First-principles data

## Sc$_2$InN$_3$ [I4/mmm], +2.25% (001) biaxial strain, out-of-plane dimension fixed
evGW0@PBEsol results
calculated band-gap energy: 1.80 eV

## Rb$_2$Na$_2$SeTe [P4mm]
GGA-PBEsol results
electron band mass: 0.22 mₑ

## Sn$_2$Pb$_3$Se$_2$Te$_3$ [R3m]
PBEsol0 results
calculated minimum direct energy gap: 0.950 eV

## HgMgS2 [P3m1]
r²SCAN results
calculated band-gap energy: 1.05 eV

## LuRuIn$_5$ [P4/mmm]
r²SCAN results
E$_f$: -0.33 eV atom⁻¹

## ordered PbS$_{0.4}$Te$_{0.6}$ [C2/m]
HSE results
calculated minimum direct energy gap: 1.067 eV
directionally averaged hole effective mass (harmonic mean): 0.136 mₑ

## Ba$_3$SrN$_4$Br$_2$ [P1], keeping the Ba$_3$SrN$_4$I$_2$ lattice
GGA-PBEsol results
calculated band-gap energy: 0.00 eV

## Na$_3$AuO [Pm$\bar{3}$m], (001) biaxial strain, ε = +1%
r²SCAN results
E$_{strained}$ − E$_{unstrained}$: 0.798 meV/atom
average in-plane stress (tensile positive): 0.834 GPa

## Mg$_4$ZnSSeTe$_3$ [Cm]
HSE results
E$_f$: -1.07 eV atom⁻¹

## MoN [Pnma]
rev-vdW-DF2 results
mean atomic volume: 10.0 Å^3/atom
lab value: MoN (P63mc): volume 10.01 Å³/atom (diffraction)

## Pd$_5$In [R32]
r²SCAN results
mean atomic volume: 15.6 Å^3/atom

## Pd$_2$NiAl$_3$ [P4/mmm]
r²SCAN results
phonon-limited basal-plane resistivity at 300 K: 7.560 μΩ-cm
phonon contribution to the c-axis resistivity at 300 K: 9.181 μΩ-cm
electron-phonon coupling parameter: 0.394
average distance an electron travels between collisions at 300 K: 14.27 nm